formula  symmetry  case  functional  remark  result  observed
monoclinic GaCrCu2O4  C2/m, monoclinic  Co incorporated on the Cu sublattice (Co_{Cu}), 1 in 8  r2SCAN+rVV10  -  net spin moment of the cell 2 μB; largest spin moment on one atom 2.553 μB  -
hexagonal Al3CuMg3Ge2  P-62m, hexagonal  -  r2SCAN+SOC  -  formation energy -0.19 eV per atom  -
orthorhombic PbGaZn2Sr  Fmm2, orthorhombic  -  DFT-PBEsol  -  volume 22.6 Å³ per atom  -
hexagonal Li3Ba3SbBi2  P-62m, hexagonal  -  DFT-HSE06  -  formation energy -0.98 eV per atom  -
tetragonal YLaCa2  P4mm, tetragonal  -  DFT-PBEsol  -  calculated band gap 0.00 eV  -
tetragonal Y5Te  P4/mmm, tetragonal  (110)-oriented surface, 10.7 Å film  r2SCAN+D3(BJ)  -  density of states within about 0.2 eV of the Fermi level 1.460 states/eV per atom  -
orthorhombic GaY3O  Cmcm, orthorhombic  Si incorporated on the Ga sublattice (Si_{Ga}), 1 in 6  DFT-r2SCAN  -  lattice constant a 3.689 Å; lattice constant b 12.24 Å; lattice constant c 9.330 Å; mean distance from the doped site to its 8 nearest neighbours 3.029 Å; change in volume per atom -0.506 %  -
orthorhombic W2TaTi  Imm2, orthorhombic  -  vdW-DF2  -  volume 17.6 Å³ per atom  -
WNi3  I4/mmm  (100) surface, 5.3 Å film  optB86b-vdW  -  density of states within about 0.2 eV of the Fermi level 1.093 states/eV per atom  -
LaRuIrB2  I-4m2  (100) surface, 3.9 Å film  DFT-r2SCAN  -  surface energy 2.05 J/m²  -
orthorhombic RhTaP  Pnma, orthorhombic  S incorporated on the P sublattice (S_{P}), 1 in 8  DFT-PBEsol  -  density of states within about 0.4 eV of the Fermi level 0.556 states/eV per atom  -
Cs3TeO4F  P-43m  neutral Te vacancy, 36-atom cell, from the pure elements  DFT-r2SCAN  -  formation energy 10.78 eV  -
orthorhombic AuKSe  Cmcm, orthorhombic  Zn incorporated on the Au sublattice (Zn_{Au}), 1 in 8  DFT-r2SCAN  -  lattice constant a 6.522 Å; lattice constant b 8.276 Å; lattice constant c 6.626 Å; mean distance from the doped site to its 2 nearest neighbours 2.481 Å; change in volume per atom -0.682 %  -
HgZn2S3  Imm2  (100) surface, 5.8 Å film  DFT-PBEsol  -  surface energy 0.44 J/m²  -
orthorhombic FeMn3Nb4  Pmmm, orthorhombic  neutral Mn vacancy (V_{Mn}) (site 1 of 2), 32-atom cell, from the pure elements  DFT-PBEsol  -  formation energy 1.51 eV  -
tetragonal cadmium selenide  P4_2/mnm, tetragonal  (001)-oriented surface, 10.8 Å film  HSEsol  -  ionization energy 6.19 eV  CdSe (phase not stated): ionisation energy 6.62 eV (photothreshold)
monoclinic GaInN2  Cm, monoclinic  As incorporated on the N sublattice (As_{N}) (site 8 of 8), 1 in 16  DD-RSH-CAM  -  calculated widest gap near the Fermi level 0.837 eV; calculated gap between filled and empty levels 0.837 eV  In0.5Ga0.5N (alloy, wurtzite, P63mc): band gap 1.75 eV (film, 295 K, optical absorption)
Nb4C2SiSn  P-6m2  neutral Si-on-C antisite, 32-atom cell  r2SCAN+SOC  -  density of states within about 0.4 eV of the Fermi level 0.442 states/eV per atom  -
monoclinic Au5Ca4Si3  Cm, monoclinic  neutral C in an interstitial position (C_{i}), 36-atom cell, from the pure elements  PET-OMAD-S (machine-learned potential)  -  formation energy 1.75 eV  -
MgNi5  -  (010) film, about 11 Å thick, with Pd for the outermost Ni  DFT-PBEsol  -  work function 5.05 eV  -
tetragonal BiAu5Mg  P4/mmm, tetragonal  -  vdW-DF-cx  -  density of states within about 0.4 eV of the Fermi level 0.352 states/eV per atom  -
orthorhombic Zn2CdMgTe4  Amm2, orthorhombic  Ga incorporated on the Zn sublattice (Ga_{Zn}), 1 in 8  DFT (LDA)  -  calculated widest gap near the Fermi level 0.626 eV; calculated gap between filled and empty levels 0.000 eV  -
tetragonal Sn2Sc2Mg  P4/mbm, tetragonal  -  DFT-r2SCAN  -  formation energy -0.56 eV per atom  -
La4CuZn  P4/mmm  -  r2SCAN-L  -  density of states within about 0.4 eV of the Fermi level 1.300 states/eV per atom  -
tetragonal Cu2USi2  I4/mmm, tetragonal  (100)-oriented surface, 7.8 Å film  DFT (LDA)  -  density of states within about 0.2 eV of the Fermi level 1.798 states/eV per atom; spin polarisation near the Fermi level 65.94 %  -
tetragonal AlGaPt6  P4/mmm, tetragonal  -  DFT-r2SCAN  -  reflectance at 589 nm 60.01 %; refractive index at 589 nm 4.904; extinction coefficient at 589 nm 3.768; refractive index at 193 nm 1.721; extinction coefficient at 193 nm 1.605  -
orthorhombic Ru3Ba4O10  Cmce, orthorhombic  Bi incorporated on the Ru sublattice (Bi_{Ru}) (site 1 of 2), 1 in 6  r2SCAN+rVV10  -  density of states within about 0.4 eV of the Fermi level 0.255 states/eV per atom; spin polarisation near the Fermi level -66.70 %; net spin moment of the cell 8.995 μB; largest spin moment on one atom 1.441 μB  -
monoclinic Ga5N2P2Sb  Cm, monoclinic  neutral Ga-on-N antisite defect (Ga_{N}) (1-fold site), 30-atom cell  DFT (LDA)  doubtful: a label or description may not fit the structure that was computed  density of states within about 0.4 eV of the Fermi level 0.172 states/eV per atom  -
orthorhombic In4Ba5S7Te4  Imm2, orthorhombic  Ga incorporated on the In sublattice (Ga_{In}) (next to 2 S), 1 in 8  DFT-HSE06  -  calculated widest gap near the Fermi level 2.049 eV; calculated gap between filled and empty levels 2.049 eV  undoped In4Ba5S7Te4 (Imm2): band gap 2.13 eV (optical absorption edge)
trigonal SnCo8Sc3  P3m1, trigonal  Ru incorporated on the Co sublattice (Ru_{Co}) (site 1 of 4), 1 in 24  DFT-r2SCAN  -  substitution energy -0.23 eV  -
tetragonal Au2VNb2  I4/mmm, tetragonal  -  PET-OMAD-S (machine-learned potential)  -  elastic constant C44 34.43 GPa; Poisson's ratio (Hill average) 0.381; longitudinal speed of sound in a polycrystal 4.420 km/s; transverse speed of sound in a polycrystal 1.938 km/s; elastic Debye temperature 256.5 K  -
rhombohedral ReCsF6  R-3, rhombohedral  (11-20)-oriented surface, 8.0 Å film  DFT-HSE06  -  calculated band gap 2.06 eV  -